DFT results

Compound & Space group & System & Theory & Cell volume per atom [Å³/atom] & expt. \\
\hline
3C-silicon carbide & F$\bar{4}$3m, cubic & - & r2SCAN meta-GGA & 10.3 & volume = 10.35 Å³/atom (diffraction) \\
Sr0.5Ba0.5NbO3 & Pm-3m & random alloy & r2SCAN meta-GGA & 13.5 & - \\